DFT results

formula  space group  case  expt.  method  remark  result
YInAlN3  P21  neutral Al vacancy, 36-atom cell  -  HSE06  -  mean radial displacement of the defect's first coordination shell (positive outward) 0.244 angstrom; max. displacement of host atoms 0.333 angstrom
Hf2ZrC2N  P-3m1  neutral Zr-on-Hf antisite, 24-atom cell, from the pure elements  -  r²SCAN  -  E_form 0.08 eV
MnFe4PdNi4  P4mm  Mo substituting for Fe (site 1 of 4), 25% Mo  -  PBEsol+DMFT  -  largest persistent d-electron local moment in the paramagnet 3.357 μ_B; largest instantaneous d-electron local moment 3.547 μ_B
Hg4SSeTe2  I-42m  neutral vacancy on the tellurium sublattice (V_{Te}), 32 atoms per supercell, pure elements as reference  -  HSE06  doubtful: it includes the strain energy of another functional's geometry  E_form 2.80 eV
AsP3  -  lead substitutional on arsenic (Pb_{As}) in a sheet, substitution level 1/12  -  r²SCAN  doubtful  E_vac − E_VBM 5.49 eV
Ga3InN2As2  Cm  (010)-oriented surface, 3.6 Å thick  -  LDA  -  calculated E_gap 1.72 eV
ZnSc2N  Cmcm  -  -  WC  -  mean density of states in a window of roughly ±0.4 eV centred on E_F 0.515 states/eV per atom
Pt2Mo  Cmcm  neutral oxygen at an interstitial site (O_{i}), cell size N_atoms = 36  -  PBEsol  -  mean density of states in a window of roughly ±0.4 eV centred on E_F 0.593 states/eV per atom
RuMoGe  P-6m2  (11-20)-oriented surface, 6.3 Å thick  -  r2SCAN+D3(BJ)+SOC  -  work function Φ 4.64 eV
Nb8Ge  Fmmm  -  -  MS-B86bl  doubtful: it includes the strain energy of another functional's geometry  enthalpy of formation -0.09 eV/atom
AlIn2  C2/c  cadmium substitutional on aluminum (Cd_{Al}), substitution level 1/8  -  HSE06  -  substitution energy -0.05 eV
copper chromium disulfide (CuCrS2)  R3m  (11-20)-oriented surface, 5.2 Å thick  CuCrS2 (R3m): band gap 0.83 eV (nanostructure, UV-vis-NIR absorption)  r²SCAN  -  calculated E_gap 0.00 eV